Computed values

Fe5Ni (C2/m, no. 12) was studied in PET-OMat-S (machine-learned potential), where its volume equals 12 Å³/atom.
Within PBEsol, SrTaNO2 (Ama2, no. 40) is found to have an energy relative to the I4/mcm structure of -39.69 meV/atom.
Within r2SCAN, Cd2SSe (R3m) is found to have a volume of 27 Å³/atom.
Sb10Te3 (R-3m, no. 166) (-1.5% biaxial strain in the (0001) plane) was studied in PET-OMat-S (machine-learned potential), where its volume equals 33 Å³/atom. Experiment gives unstrained Sb10Te3 (R-3m) a volume of 30.84 Å³/atom (293 K, diffraction).